Computed values

yttrium ruthenium silver carbide (Y2RuAgC) in P4/mmm | GGA-PBEsol | calculated band gap 0.00 eV
wurtzite indium phosphide, uniaxial strain ε = +1.5% along [1-100] | HSE | calculated band gap 1.39 eV; vs measured: InP (P63mc): band gap = 1.42 eV (nanostructure, 300 K, photoluminescence)
AlPO4 in F-43m, on the lattice of AlVO4 | HSE | calculated band gap 6.11 eV; vs measured: unstrained AlPO4 (phase not stated): optical gap = 8.1 eV
Hf3WSe5Te3 in P3m1 | rVV10 | electronic DOS in a window of about ±0.4 eV centered on the Fermi energy 0.354 states/eV per atom | arithmetic mean of the Voigt and Reuss shear moduli 22.29 GPa | polycrystalline Young's modulus (Hill) 55.06 GPa | C11 93.58 GPa | C12 20.13 GPa | C13 14.29 GPa
HfTiO4 (hafnium titanate) in P-42_1m | r²SCAN | a-axis length 4.717 Å | c-axis length 6.183 Å | density 7.008 g/cm3 | mean nearest-neighbour distance 1.975 Å; vs measured: HfTiO4 (Pbcn): density = 7.21 g/cm³
BaPdZn2 intermetallic in R-3m, +3.6% equibiaxial strain in (0001), other strain components zero | r²SCAN (remark: without LO-TO splitting) | highest phonon wavenumber at q = 0 (without LO–TO splitting) 137 cm⁻¹
hafnium titanium oxide (Hf2TiO6) in C2/m | r²SCAN+D3(BJ)-ATM | electron effective mass m* 1.85 m_e
VSe (vanadium monoselenide) in P-6m2, same cell size and shape as TiSe | r²SCAN | mean nearest-neighbour distance 2.601 Å | average distance from the V site to its 6 nearest neighbors 2.601 Å
magnesium lead tin selenide (MgPb2Sn2Se5) in R3m | HSE | enthalpy of formation -0.65 eV atom⁻¹
magnesium cadmium zinc selenide (Mg2CdZnSe4) in P3m1 | B1WC | calculated minimum direct band gap 2.243 eV
chloromagnesite (magnesium chloride), [1-100]–[11-20] shear strain: +1.8% | HSE06+D3 (remark: without LO-TO splitting) | highest phonon wavenumber at q = 0 (without LO–TO splitting) 353 cm⁻¹
In4NSb2As in Pm | r²SCAN+D3(BJ)-ATM+SOC | enthalpy of formation -0.08 eV atom⁻¹